Relaxed structures from a DFT study of Na on Pb's site in PbZrO3 (Pbam)

They can include metastable forms and reference structures, such as a clean host or a free molecule. Learned potentials proposed many of the starting structures, and made any amorphous part.

A periodic cell (NaO96Pb31Zr32, charge -1), relaxed in r2SCAN:
160
Lattice="0 11.8259 -8.2202 0 -11.8259 -8.2202 -11.8314 0 -8.2202" pbc="T T T"
Zr -10.304 -1.428 -22.585
O -8.866 0.003 -22.444
O -10.521 -1.86 -20.55
Na -10.743 1.537 -20.552
O -10.176 3.986 -20.55
O -5.917 0 -18.881
O -8.866 0.002 -18.658
O -11.823 5.907 -18.669
Zr -10.412 -7.375 -18.491
Zr -10.305 -1.428 -18.515
Zr -7.459 1.466 -18.5
Zr -10.413 4.416 -18.522
O -11.639 -9.009 -18.255
O -9.075 -3.087 -18.258
O -6.115 -2.813 -18.251
O -5.723 2.816 -18.252
O -11.68 2.843 -18.203
O -8.682 3.094 -18.231
Pb -10.096 -4.37 -16.456
O -1.181 1.129 -16.451
Pb -10.632 -10.291 -16.431
Pb -7.672 -7.438 -16.441
O -10.055 -7.055 -16.434
O -7.7 -4.768 -16.44
Pb -7.134 -1.53 -16.439
O -10.647 -1.138 -16.44
O -4.742 -1.144 -16.443
O -7.094 1.135 -16.441
Pb -10.633 1.535 -16.449
Pb -4.696 1.527 -16.435
Pb -7.672 4.388 -16.44
O -10.055 4.771 -16.446
O -7.701 7.058 -16.44
Pb -10.096 7.456 -16.423
O -11.675 -8.986 -14.674
O -8.679 -8.73 -14.649
O -9.07 -3.098 -14.63
O -3.151 -3.096 -14.631
O -6.114 -2.817 -14.628
O -11.637 2.816 -14.626
O -5.721 2.813 -14.629
O -8.678 3.099 -14.625
O -2.769 3.096 -14.649
O -9.072 8.74 -14.622
Zr -7.458 -10.36 -14.38
Zr -10.412 -7.41 -14.358
Zr -4.495 -7.378 -14.385
Zr -7.343 -4.449 -14.381
Zr -10.297 -1.466 -14.384
Zr -4.376 -1.461 -14.383
Zr -7.451 1.465 -14.382
Zr -1.504 1.464 -14.353
Zr -4.491 4.443 -14.387
Zr -10.411 4.45 -14.389
Zr -7.344 7.383 -14.382
O -2.97 0.009 -14.255
O -11.824 -5.92 -14.212
O -5.917 -5.911 -14.235
O -8.872 -0.002 -14.23
O -5.916 5.915 -14.233
O -8.876 -5.921 -13.99
O -2.96 -5.912 -14.003
O -5.919 -0.002 -14.006
O -0.025 -0.02 -14.026
O -8.875 5.914 -14.008
O -2.958 5.91 -14.004
Pb -4.763 -10.358 -12.33
O -7.243 -9.982 -12.33
O -4.283 -7.751 -12.33
Pb -7.726 -7.39 -12.33
Pb -1.803 -7.374 -12.33
Pb -10.037 -4.454 -12.329
Pb -4.103 -4.442 -12.33
O -7.551 -4.068 -12.33
O -1.632 -4.077 -12.33
O -10.506 -1.842 -12.33
O -4.591 -1.834 -12.33
Pb -7.069 -1.465 -12.33
Pb -1.14 -1.394 -12.33
Pb -10.682 1.471 -12.33
Pb -4.734 1.462 -12.33
O -7.243 1.839 -12.33
O -1.45 1.833 -12.33
O -10.197 4.078 -12.33
O -4.281 4.065 -12.33
Pb -7.726 4.447 -12.33
Pb -1.807 4.41 -12.33
Pb -10.04 7.402 -12.329
Pb -4.109 7.372 -12.329
O -7.552 7.753 -12.33
O -4.596 9.981 -12.33
Pb -7.082 10.369 -12.33
O -8.876 -5.921 -10.669
O -2.96 -5.913 -10.657
O -5.919 -0.002 -10.654
O -8.875 5.913 -10.651
O -2.957 5.909 -10.656
O -0.025 -0.019 -10.633
O -5.917 -5.91 -10.425
O -0.001 -5.912 -10.43
O -8.873 -0.002 -10.43
O -2.971 0.009 -10.404
O -5.916 5.916 -10.427
Zr -1.539 -10.363 -10.273
Zr -4.496 -7.378 -10.275
Zr -7.344 -4.449 -10.279
Zr -1.419 -4.439 -10.279
Zr -10.298 -1.466 -10.275
Zr -4.377 -1.462 -10.277
Zr -7.451 1.465 -10.278
Zr -1.505 1.464 -10.307
Zr -4.492 4.443 -10.273
Zr -7.344 7.383 -10.278
Zr -1.415 7.37 -10.278
Zr -4.381 10.356 -10.279
O -2.769 -8.733 -10.028
O -9.073 -3.099 -10.03
O -3.153 -3.098 -10.029
O -6.116 -2.815 -10.032
O -0.18 -2.833 -10.013
O -5.723 2.814 -10.031
O -8.681 3.097 -10.034
O -2.772 3.094 -10.01
O -3.155 8.723 -10.039
O -0.195 9.008 -10.034
Pb -1.737 -7.462 -8.206
O -4.143 -7.046 -8.221
O -1.779 -4.775 -8.217
Pb -4.165 -4.388 -8.216
Pb -7.134 -1.529 -8.219
Pb -1.204 -1.516 -8.241
O -10.647 -1.138 -8.22
O -4.742 -1.144 -8.217
O -7.094 1.135 -8.219
O -1.181 1.128 -8.208
Pb -4.696 1.527 -8.226
Pb -1.737 4.363 -8.236
O -4.144 4.78 -8.219
O -1.779 7.051 -8.223
Pb -4.165 7.438 -8.222
Pb -1.204 10.31 -8.197
O -3.152 -3.101 -6.401
O -6.112 -2.814 -6.408
O -0.193 -2.819 -6.406
O -5.721 2.815 -6.409
O -2.767 3.095 -6.411
O -0.177 8.992 -6.426
Zr -1.414 -4.455 -6.162
Zr -4.381 -1.47 -6.16
Zr -1.539 1.463 -6.166
Zr -1.418 7.387 -6.16
O -2.961 -0.003 -6.004
O -0.001 5.914 -6.01
O -5.917 0 -5.779
O 0 -0.002 -5.778
O -1.634 -4.074 -4.11
Pb -1.155 -1.471 -4.11
O -1.324 1.842 -4.11
O 0 -0.001 -2.442
O -2.962 -0.003 -2.216

A periodic cell (NaO96Pb31Zr32, charge +1), relaxed in r2SCAN:
160
Lattice="0 11.8259 -8.2202 0 -11.8259 -8.2202 -11.8314 0 -8.2202" pbc="T T T"
Zr -10.31 -1.397 -22.588
O -11.671 0.238 -22.289
O -10.554 -1.823 -20.559
O -10.251 3.955 -20.602
Na -10.643 1.462 -20.36
O -5.952 -0.051 -18.902
O -11.828 -5.934 -18.772
O -8.907 0.053 -18.71
Zr -10.413 -7.366 -18.49
Zr -10.299 -1.422 -18.504
Zr -4.395 -1.422 -18.501
Zr -7.446 1.467 -18.495
Zr -10.409 4.416 -18.544
O -9.062 -3.066 -18.29
O -6.075 -2.842 -18.269
O -5.625 2.775 -18.292
O -8.647 3.122 -18.288
O -11.665 2.827 -18.24
Pb -10.597 -10.373 -16.469
O -10.04 -6.984 -16.462
Pb -7.124 -1.534 -16.45
O -7.117 1.123 -16.451
O -1.135 1.053 -16.45
O -10.07 4.757 -16.463
O -7.723 7.021 -16.453
Pb -7.693 -7.434 -16.424
O -7.687 -4.74 -16.438
Pb -10.135 -4.356 -16.445
O -4.711 -1.203 -16.446
O -10.621 -1.138 -16.445
Pb -10.652 1.564 -16.444
Pb -4.676 1.552 -16.376
Pb -7.686 4.402 -16.428
Pb -10.079 7.454 -16.432
O -2.971 2.921 -14.825
O -8.828 -8.828 -14.701
O -8.735 3.056 -14.655
O -3.21 -3.158 -14.566
O -9.12 -3.149 -14.574
O -6.15 -2.776 -14.588
O -0.255 -2.711 -14.588
O -11.679 2.844 -14.607
O -5.802 2.859 -14.64
O -9.091 8.749 -14.645
Zr -7.466 -10.346 -14.386
Zr -4.482 -7.404 -14.369
Zr -10.419 -7.347 -14.377
Zr -7.338 -4.459 -14.387
Zr -10.312 -1.459 -14.4
Zr -4.366 -1.471 -14.382
Zr -1.504 1.421 -14.358
Zr -7.469 1.471 -14.387
Zr -10.41 4.455 -14.395
Zr -7.374 7.396 -14.376
O -2.88 -0.057 -14.276
Zr -4.587 4.446 -14.308
O -5.891 5.972 -14.268
O -8.757 11.732 -14.258
O -5.83 -5.844 -14.182
O -8.83 -0.067 -14.235
O -2.725 5.601 -14.199
O -11.798 5.969 -14.223
O -11.634 -5.718 -14.142
O -8.817 -5.978 -14.019
O -2.917 -5.923 -13.986
O -5.88 0.012 -14.019
O -8.863 5.896 -14.023
Pb -4.182 -4.479 -12.453
Pb -10.08 -4.427 -12.423
Pb -7.075 -1.464 -12.426
O -1.462 1.893 -12.364
O -4.561 9.948 -12.353
Pb -7.114 10.409 -12.378
Pb -4.755 -10.346 -12.339
O -7.243 -10.011 -12.343
O -4.214 -7.805 -12.304
Pb -7.719 -7.392 -12.284
Pb -1.741 -7.323 -12.345
O -7.515 -4.069 -12.335
O -1.587 -4.044 -12.317
O -10.529 -1.836 -12.339
O -4.572 -1.832 -12.318
Pb -1.134 -1.521 -12.301
Pb -10.649 1.528 -12.274
O -7.279 1.793 -12.328
O -10.17 4.056 -12.339
O -4.262 4.103 -12.317
Pb -7.745 4.44 -12.279
Pb -10.069 7.388 -12.322
O -7.526 7.76 -12.346
Pb -4.756 1.426 -12.235
Pb -1.762 4.438 -12.204
Pb -4.15 7.509 -12.135
O -8.883 -5.932 -10.705
O -3.006 -5.865 -10.735
O -8.876 5.919 -10.687
O -5.953 -0.048 -10.634
O -0.06 -0.04 -10.592
O -2.953 5.899 -10.569
O -0.005 5.891 -10.472
O -5.956 -5.965 -10.434
O -3.019 0.034 -10.417
O -8.991 0.099 -10.378
O -5.92 5.924 -10.414
Zr -4.488 -7.336 -10.278
Zr -1.448 -4.486 -10.297
Zr -7.368 -4.441 -10.3
Zr -10.308 -1.482 -10.298
Zr -4.374 -1.504 -10.268
Zr -1.514 1.45 -10.328
Zr -7.46 1.462 -10.273
Zr -7.359 7.407 -10.282
Zr -1.396 7.366 -10.27
Zr -1.507 -10.33 -10.243
Zr -4.507 4.449 -10.248
O -3.193 8.695 -10.167
O -11.523 2.728 -10.111
O -5.691 2.776 -10.076
O -0.174 8.99 -10.062
O -9.021 -3.05 -10.013
O -6.02 -2.917 -9.957
O -0.187 -2.871 -10.005
O -8.624 3.149 -10.047
O -2.77 3.104 -10.008
O -3.059 -3.075 -9.854
O -2.524 -8.525 -9.736
Pb -1.233 -1.482 -8.279
O -4.197 -7.006 -8.203
O -1.62 -5.249 -8.239
Pb -4.368 -4.348 -8.223
Pb -7.139 -1.504 -8.215
O -10.683 -1.122 -8.233
O -4.726 -1.112 -8.221
O -7.087 1.151 -8.222
O -1.207 1.179 -8.213
Pb -4.688 1.494 -8.22
Pb -1.75 4.327 -8.244
O -4.17 4.789 -8.196
O -1.765 7.136 -8.225
Pb -4.179 7.421 -8.247
Pb -1.222 10.324 -8.25
Pb -1.967 -7.413 -7.875
O -0.279 -8.488 -6.798
O -3.14 -3.181 -6.521
O -6.086 -2.842 -6.484
O -0.222 -2.838 -6.481
O -5.769 2.85 -6.377
O -2.804 3.072 -6.442
Zr -4.365 -1.482 -6.18
Zr -1.541 1.474 -6.153
Zr -1.415 7.411 -6.167
Zr -1.422 -4.454 -6.15
O -2.924 -0.047 -6.007
O -5.886 -0.02 -5.811
O -0.012 -0.004 -5.77
O -1.673 -4.184 -4.145
Pb -1.162 -1.393 -4.128
O -1.408 1.859 -4.08
O -0.069 -0.022 -2.444
O -3.021 0.105 -2.189

A periodic cell (NaO48Pb15Zr16, net moment 1 μB), relaxed in HSE06:
80
Lattice="-5.9157 0 8.2202 5.9157 0 8.2202 0 11.8259 0" pbc="T T T"
O 0.148 2.866 1.744
O -0.176 8.989 1.82
Zr 1.405 4.434 2.076
Zr -1.381 7.382 2.075
O 0.035 5.928 2.219
O -0.034 0.014 2.434
Na 1.078 1.576 4.098
O -1.451 2.068 4.111
O 1.663 4.026 4.109
Pb -2.022 4.34 4.079
Pb 1.846 7.41 4.115
O -1.627 7.741 4.111
O 1.306 9.995 4.111
Pb -1.113 10.419 4.124
O -2.838 5.766 5.718
O -0.022 0.021 5.787
O 2.995 5.893 5.796
O 0.062 5.948 6.008
O -2.928 11.812 5.998
O 2.974 11.816 6.019
Zr 1.411 4.431 6.141
Zr -1.373 7.374 6.145
Zr 1.537 10.412 6.134
Zr -1.504 1.47 6.181
Zr 4.357 1.46 6.151
Zr -4.352 10.374 6.168
O -3.189 8.667 6.325
O 3.116 3.062 6.428
O 2.763 8.745 6.357
O -0.188 9 6.393
O 0.137 2.877 6.476
O -2.832 3.037 6.467
O -1.195 1.151 8.228
O 4.714 1.153 8.213
Pb -4.732 1.575 8.209
Pb 1.18 1.569 8.224
Pb -1.8 4.34 8.201
Pb 4.118 4.342 8.235
O -4.151 4.781 8.216
O 1.766 4.773 8.222
O -1.782 7.117 8.203
O 4.14 7.114 8.232
Pb 1.786 7.501 8.17
Pb -1.154 10.277 8.236
Pb 4.76 10.27 8.205
O -4.717 10.628 8.22
O 1.198 10.636 8.217
Pb -4.133 7.497 8.274
O 0.164 2.838 10.03
O -2.791 3.072 10.011
O 3.107 3.063 9.999
O 2.746 8.688 10.096
O -3.146 8.753 10.083
O -0.186 9.011 10.057
Zr 1.376 4.441 10.238
Zr -1.564 1.454 10.288
Zr 4.414 1.462 10.254
Zr -1.408 7.379 10.274
Zr -4.383 10.408 10.307
Zr 1.562 10.369 10.273
O -2.961 0.005 10.418
O 2.968 0.004 10.441
O 0.038 5.943 10.396
O 0.015 0.001 10.627
O -2.936 5.903 10.642
O 3.057 5.783 10.712
Pb 1.136 1.423 12.314
O -1.332 1.806 12.328
O 1.633 4.038 12.328
Pb -1.864 4.454 12.318
O -1.6 7.723 12.329
O 1.327 10.008 12.33
Pb -1.116 10.334 12.343
Pb 1.86 7.477 12.354
O 0.025 0.007 14.031
O 0.065 5.962 14.257
Zr 1.386 4.436 14.416
Zr -1.404 7.371 14.384
O 0.152 2.852 14.637
O -0.2 9.022 14.589

A periodic cell (NaO48Pb15Zr16, charge +2, net moment 1 μB), relaxed in HSE06:
80
Lattice="-5.9157 0 8.2202 5.9157 0 8.2202 0 11.8259 0" pbc="T T T"
O 0.087 2.959 1.715
O -0.238 9.046 1.84
Zr -1.478 1.527 2.076
Zr 1.446 4.4 2.103
Zr -1.339 7.363 2.085
O 0.328 6.166 2.314
O 0.065 0.073 2.505
Pb 1.96 7.404 3.833
Pb -1.172 10.379 4.012
O -1.447 2.326 4.093
O 1.709 3.986 4.108
O -1.66 7.77 4.093
O 1.361 9.827 4.109
Na 1.225 1.518 4.245
Pb -2.019 4.411 4.48
O -0.413 5.492 5.645
O 2.65 6.155 5.723
O -0.095 11.775 5.747
O -3.073 5.929 5.757
O -3.017 0.114 5.951
O 2.838 0.104 5.996
Zr 1.375 4.381 6.114
Zr -1.451 7.413 6.113
Zr 1.537 10.371 6.124
Zr -1.445 1.439 6.18
Zr 4.338 1.424 6.164
Zr -4.352 10.394 6.164
O -2.67 3.23 6.327
O 3.193 3.181 6.337
O -3.07 8.761 6.352
O -0.078 8.846 6.41
O 0.255 2.755 6.452
O 2.919 8.907 6.504
O -1.255 1.202 8.201
O 4.724 1.186 8.233
Pb -4.752 1.577 8.211
Pb 4.146 4.335 8.241
O -4.165 4.738 8.231
O 1.753 4.803 8.184
O -1.706 7.093 8.203
Pb 1.778 7.508 8.163
Pb -1.129 10.252 8.227
Pb 4.742 10.279 8.157
O -4.664 10.623 8.238
O 1.209 10.607 8.213
Pb 1.25 1.548 8.293
Pb -1.773 4.332 8.251
O 4.125 7.034 8.27
Pb -4.12 7.487 8.261
O 2.987 2.903 9.837
O 0.123 2.913 10.036
O -2.813 3.043 10.039
O -3.211 8.643 10.148
O 2.704 8.611 10.136
O -0.224 9.06 10.106
Zr -1.292 7.309 10.247
Zr -1.531 1.446 10.282
Zr 1.472 4.371 10.267
Zr -4.396 10.44 10.296
Zr 1.601 10.403 10.269
O 0.251 6.03 10.404
O -2.85 11.723 10.446
O 3.092 11.763 10.484
O 0.071 0.035 10.569
O -2.824 5.869 10.633
O 3.386 5.515 10.873
Pb -1.131 10.327 12.186
O -1.346 1.802 12.337
Pb 1.794 7.549 12.265
O -1.586 7.738 12.318
O 1.353 10.021 12.327
O 1.651 4.035 12.363
Pb -1.819 4.304 12.383
Pb 1.175 1.477 12.462
O -0.037 11.788 14.096
O -0.205 5.813 14.291
Zr -1.45 7.449 14.388
Zr 1.291 4.507 14.451
O 0.224 2.777 14.584
O -0.095 8.919 14.647

A periodic cell (NaO48Pb15Zr16, charge +1), relaxed in DD-RSH-CAM with forces of up to 0.13 eV/Å left:
80
Lattice="-5.9157 0 8.2202 5.9157 0 8.2202 0 11.8259 0" pbc="T T T"
O -0.303 3.412 1.377
O -0.227 8.984 1.765
Zr 1.391 4.501 2.044
Zr -1.41 7.356 2.085
O 0.198 6.121 2.229
O 0.129 0.193 2.26
Pb 1.797 7.462 3.929
O -1.413 1.801 4.061
O 1.634 4 4.074
O -1.669 7.602 4.063
O 1.305 10.09 4.117
Pb -1.843 4.338 4.222
Na 1.105 1.495 4.28
Pb -1.07 10.279 4.348
O 2.912 5.899 5.683
O -2.96 5.915 5.85
O -0.062 11.74 5.931
O -2.975 0.02 6.043
O 2.869 0.141 6.069
Zr -1.492 1.447 6.115
Zr 1.403 4.47 6.13
O -0.025 5.85 6.057
Zr -4.393 10.408 6.146
Zr 4.378 1.477 6.204
Zr -1.405 7.323 6.176
O -3.175 8.719 6.196
O -0.211 8.99 6.233
Zr 1.607 10.409 6.16
O -2.704 3.124 6.331
O 0.267 2.79 6.359
O 2.847 8.75 6.488
O 3.416 3.288 6.718
O 4.768 1.127 8.199
O -1.248 1.282 8.219
Pb -4.798 1.535 8.169
Pb -1.843 4.23 8.217
O -4.129 4.736 8.202
O 1.721 4.717 8.22
O 4.174 6.6 8.168
O -1.757 7.265 8.205
Pb 1.763 7.485 8.175
Pb -1.121 10.321 8.187
Pb 4.77 10.259 8.174
O 1.183 10.486 8.203
O -4.675 10.57 8.199
Pb 1.133 1.617 8.274
Pb -4.153 7.567 8.281
Pb 3.901 4.385 8.574
O 2.962 2.91 9.879
O 2.775 8.632 9.938
O -2.936 2.993 10.005
O 0.088 2.87 10.085
O -0.235 9.046 10.125
O -3.224 8.701 10.164
Zr 4.346 1.367 10.282
Zr -1.59 1.464 10.289
Zr 1.321 4.452 10.332
Zr -1.4 7.38 10.258
Zr 1.575 10.337 10.253
Zr -4.413 10.47 10.292
O 3.012 11.739 10.314
O 3.189 5.581 10.388
O 0.028 5.963 10.381
O -2.854 11.72 10.4
O 0.012 11.802 10.531
O -2.938 5.882 10.59
Pb -1.11 10.347 12.11
O 1.682 4.124 12.321
Pb -1.89 4.513 12.319
O -1.608 7.673 12.313
O 1.322 10.015 12.299
Pb 1.08 1.545 12.437
O -1.362 1.756 12.354
Pb 1.806 7.524 12.57
O -0.006 0.004 14.095
O 0 5.894 14.15
Zr -1.436 7.332 14.322
Zr 1.405 4.49 14.401
O 0.308 2.745 14.497
O -0.148 8.883 14.64

A periodic cell (NaO48Pb15Zr16, charge -1), relaxed in DD-RSH-CAM:
80
Lattice="-5.9157 0 8.2202 5.9157 0 8.2202 0 11.8259 0" pbc="T T T"
O 0.17 2.849 1.821
O -0.196 8.979 1.857
Zr 1.405 4.45 2.075
Zr -1.401 7.341 2.062
O 0.005 5.905 2.174
O -0.021 11.796 2.343
Na 1.005 1.62 4.103
O -1.432 1.777 4.107
O 1.671 4.058 4.107
Pb -1.893 4.329 4.095
Pb 1.885 7.463 4.108
O -1.654 7.698 4.107
O 1.295 10.023 4.107
Pb -1.057 10.368 4.109
O 2.96 5.908 5.837
O -2.955 5.909 5.853
O -0.019 11.797 5.871
O 2.963 -0.001 6.034
O 0.012 5.911 6.041
Zr -1.514 1.433 6.126
Zr 1.404 4.45 6.139
Zr 1.545 10.422 6.142
O -2.952 11.822 6.072
Zr 4.361 1.429 6.156
Zr -1.399 7.339 6.152
Zr -4.357 10.399 6.161
O -3.165 8.736 6.338
O 2.744 8.74 6.329
O 0.167 2.852 6.397
O -2.759 3.084 6.361
O 3.161 3.079 6.356
O -0.199 8.982 6.355
O -1.198 1.292 8.232
O 4.715 1.295 8.204
Pb -4.795 1.664 8.212
Pb 1.12 1.661 8.219
Pb -1.833 4.242 8.202
Pb 4.084 4.245 8.23
O -4.166 4.605 8.222
O 1.752 4.603 8.213
O -1.758 7.231 8.218
O 4.158 7.227 8.216
Pb -4.082 7.574 8.237
Pb 1.834 7.576 8.2
Pb -1.116 10.185 8.199
Pb 4.798 10.182 8.236
O -4.709 10.506 8.22
O 1.207 10.508 8.214
O 0.208 2.831 10.095
O -2.754 3.079 10.075
O 3.165 3.093 10.083
O -3.169 8.742 10.106
O 2.756 8.741 10.091
O -0.207 9 10.099
Zr -1.554 1.428 10.28
Zr 4.403 1.431 10.307
Zr 1.411 4.488 10.267
Zr -1.41 7.346 10.277
Zr -4.371 10.422 10.293
Zr 1.56 10.399 10.273
O -2.954 0 10.4
O 0.003 5.919 10.379
O 2.962 11.825 10.363
O 0.006 0 10.593
O -2.96 5.91 10.596
O 2.957 5.912 10.583
Pb 1.086 1.541 12.326
O -1.309 1.796 12.327
O 1.656 4.117 12.327
Pb -1.903 4.371 12.328
Pb 1.9 7.451 12.335
O -1.647 7.706 12.328
O 1.317 10.038 12.327
Pb -1.063 10.293 12.328
O 0.007 0.001 14.062
O 0.007 5.921 14.274
Zr 1.414 4.487 14.386
Zr -1.409 7.345 14.377
O 0.207 2.832 14.559
O -0.208 9.001 14.554

A periodic cell (NaO48Pb15Zr16, net moment 1 μB), relaxed in DD-RSH-CAM with forces of up to 0.12 eV/Å left:
80
Lattice="-5.9157 0 8.2202 5.9157 0 8.2202 0 11.8259 0" pbc="T T T"
O 0.165 2.868 1.78
O -0.193 8.99 1.861
Zr 1.401 4.459 2.072
Zr -1.378 7.361 2.078
O 0.041 5.938 2.188
O -0.031 0.015 2.398
Na 1.025 1.659 4.098
O -1.441 2.039 4.112
O 1.676 4.064 4.107
Pb -2.041 4.299 4.076
Pb 1.883 7.475 4.116
O -1.639 7.726 4.11
O 1.294 10.014 4.111
Pb -1.077 10.352 4.126
O -2.84 5.768 5.74
O -0.024 0.019 5.822
O 2.995 5.893 5.841
O 0.062 5.952 6.037
O -2.925 11.813 6.023
O 2.972 11.821 6.039
Zr 1.406 4.454 6.143
Zr -1.372 7.351 6.142
Zr 1.539 10.439 6.13
Zr -1.508 1.449 6.185
Zr 4.356 1.435 6.152
Zr -4.349 10.403 6.169
O -3.206 8.674 6.286
O 2.742 8.747 6.317
O -0.205 8.998 6.349
O 0.156 2.874 6.441
O -2.808 3.038 6.433
O 3.137 3.065 6.38
O -1.211 1.263 8.226
O 4.698 1.267 8.215
Pb -4.773 1.659 8.213
Pb 1.137 1.652 8.221
Pb -1.831 4.264 8.205
Pb 4.086 4.263 8.233
O -4.156 4.67 8.217
O 1.759 4.659 8.221
O -1.778 7.23 8.202
O 4.141 7.228 8.234
Pb 1.813 7.598 8.165
Pb -1.118 10.176 8.233
Pb 4.796 10.17 8.205
O -4.703 10.503 8.223
O 1.212 10.509 8.213
Pb -4.104 7.594 8.276
O 3.128 3.062 10.038
O 0.184 2.834 10.066
O -2.77 3.072 10.06
O 2.726 8.691 10.133
O -3.169 8.753 10.121
O -0.21 9.009 10.098
Zr 1.375 4.459 10.242
Zr -1.566 1.428 10.286
Zr 4.409 1.439 10.252
Zr -1.405 7.349 10.274
Zr -4.382 10.435 10.311
Zr 1.565 10.396 10.273
O -2.959 0.006 10.398
O 2.972 0.001 10.416
O 0.035 5.939 10.374
O 0.019 0.005 10.58
O -2.932 5.901 10.598
O 3.062 5.778 10.689
Pb 1.096 1.486 12.311
O -1.305 1.782 12.328
O 1.648 4.05 12.327
Pb -1.895 4.388 12.317
O -1.62 7.7 12.33
O 1.317 10.03 12.329
Pb -1.077 10.257 12.346
Pb 1.885 7.545 12.357
O 0.026 0.006 14.079
O 0.059 5.953 14.279
Zr 1.388 4.453 14.411
Zr -1.401 7.338 14.386
O -0.221 9.017 14.546
O 0.174 2.847 14.602

A periodic cell (NaO48Pb15Zr16, charge +3), relaxed in DD-RSH-CAM:
80
Lattice="-5.9157 0 8.2202 5.9157 0 8.2202 0 11.8259 0" pbc="T T T"
O 0.116 2.965 1.77
O -0.273 9.061 1.88
Zr -1.478 1.537 2.093
Zr 1.48 4.401 2.13
Zr -1.337 7.376 2.12
O 0.064 0.021 2.527
O 0.467 6.33 2.567
Pb 2.033 7.415 3.722
Pb -1.218 10.37 3.983
O -1.462 2.309 4.095
O 1.72 3.971 4.109
O -1.697 7.775 4.111
O 1.423 9.544 4.127
Na 1.188 1.563 4.24
Pb -2.036 4.401 4.497
O 2.439 6.337 5.527
O -0.459 5.474 5.642
O -0.062 11.761 5.748
O -3.09 5.924 5.793
O -2.977 0.093 5.96
O 2.855 0.052 5.988
Zr 1.347 4.405 6.081
Zr -1.455 7.391 6.11
Zr 1.531 10.341 6.122
Zr -1.43 1.427 6.151
Zr 4.318 1.385 6.165
Zr -4.342 10.447 6.167
O -2.665 3.23 6.29
O 3.205 3.183 6.291
O -3.108 8.739 6.308
O 0.254 2.782 6.414
O -0.108 8.845 6.427
O 2.935 8.917 6.579
O 1.789 4.762 8.147
Pb 4.745 10.239 8.131
O -1.281 1.343 8.191
O 4.718 1.287 8.23
Pb -4.807 1.676 8.183
Pb -1.801 4.243 8.225
Pb 4.115 4.269 8.213
O -4.199 4.646 8.242
O -1.714 7.179 8.208
Pb -4.095 7.583 8.208
Pb 1.816 7.582 8.215
Pb -1.079 10.163 8.217
O 1.231 10.514 8.207
Pb 1.204 1.605 8.3
O 4.15 7.065 8.289
O -4.614 10.459 8.257
O 3.003 2.905 9.851
O 0.162 2.907 10.057
O -2.783 3.079 10.116
O -0.223 9.035 10.138
Zr -1.251 7.264 10.22
O -3.257 8.589 10.179
O 2.732 8.641 10.165
Zr -1.543 1.388 10.269
Zr 1.492 4.368 10.26
Zr -4.421 10.43 10.292
Zr 1.61 10.442 10.268
O 0.26 5.997 10.362
O 0.048 0.017 10.476
O -2.884 11.719 10.459
O 3.112 11.759 10.474
O -2.817 5.894 10.655
O 3.474 5.484 10.892
Pb -1.113 10.269 12.16
O -1.316 1.765 12.333
Pb -1.808 4.182 12.343
Pb 1.815 7.633 12.325
O -1.652 7.766 12.298
O 1.348 10.063 12.327
O 1.666 4.062 12.36
Pb 1.151 1.575 12.495
O -0.008 11.81 14.194
O -0.246 5.832 14.3
Zr -1.471 7.471 14.385
O 0.238 2.793 14.525
Zr 1.266 4.564 14.454
O -0.135 8.919 14.592

A periodic cell (NaO48Pb15Zr16, charge +2, net moment 1 μB), relaxed in DD-RSH-CAM:
80
Lattice="-5.9157 0 8.2202 5.9157 0 8.2202 0 11.8259 0" pbc="T T T"
O 0.119 2.934 1.74
O -0.239 9.023 1.871
Zr -1.487 1.531 2.081
Zr 1.431 4.427 2.091
Zr -1.329 7.335 2.086
O 0.277 6.116 2.243
O 0.029 0.054 2.449
Pb 1.988 7.416 3.845
Pb -1.111 10.334 4.027
O -1.455 2.33 4.086
O 1.704 4.02 4.1
O -1.65 7.748 4.094
O 1.312 9.918 4.115
Na 1.154 1.571 4.218
Pb -2.029 4.404 4.492
O -0.424 5.473 5.634
O -3.058 5.905 5.768
O 2.664 6.147 5.764
O -0.085 11.786 5.791
O -2.994 0.099 5.968
O 2.857 0.09 6.03
Zr 1.337 4.352 6.11
Zr -1.462 7.399 6.109
Zr 1.545 10.393 6.114
Zr -1.453 1.429 6.174
Zr 4.341 1.397 6.168
Zr -4.341 10.428 6.167
O -2.655 3.232 6.293
O 3.189 3.166 6.302
O -3.095 8.737 6.288
O 0.256 2.741 6.418
O -0.115 8.862 6.386
O 2.896 8.887 6.458
O -1.278 1.337 8.201
O 4.718 1.276 8.223
Pb -4.801 1.651 8.208
Pb 4.098 4.277 8.208
O -4.149 4.622 8.222
O 1.753 4.737 8.165
O -1.715 7.207 8.214
Pb 1.82 7.597 8.168
Pb -1.073 10.15 8.227
Pb 4.797 10.246 8.178
O -4.636 10.496 8.245
O 1.221 10.51 8.221
Pb 1.211 1.577 8.318
Pb -1.807 4.255 8.259
O 4.119 7.108 8.265
Pb -4.081 7.573 8.29
O 3.007 2.927 9.838
O 0.175 2.883 10.076
O -2.757 3.075 10.122
O -0.239 9.036 10.143
O -3.235 8.648 10.23
O 2.702 8.634 10.157
Zr -1.532 1.41 10.276
Zr 1.485 4.375 10.271
Zr -1.279 7.26 10.262
Zr 1.62 10.433 10.273
Zr -4.398 10.466 10.316
O 0.233 5.985 10.376
O -2.884 11.757 10.443
O 3.07 11.794 10.443
O 0.042 0.004 10.498
O -2.851 5.894 10.587
O 3.372 5.508 10.913
Pb -1.095 10.258 12.144
O -1.31 1.778 12.338
Pb -1.853 4.204 12.317
Pb 1.835 7.609 12.282
O -1.57 7.711 12.322
O 1.324 10.051 12.327
O 1.661 4.034 12.37
Pb 1.149 1.55 12.486
O -0.004 11.814 14.168
O -0.175 5.858 14.335
Zr 1.286 4.537 14.444
Zr -1.414 7.471 14.392
O 0.236 2.793 14.549
O -0.115 8.95 14.626
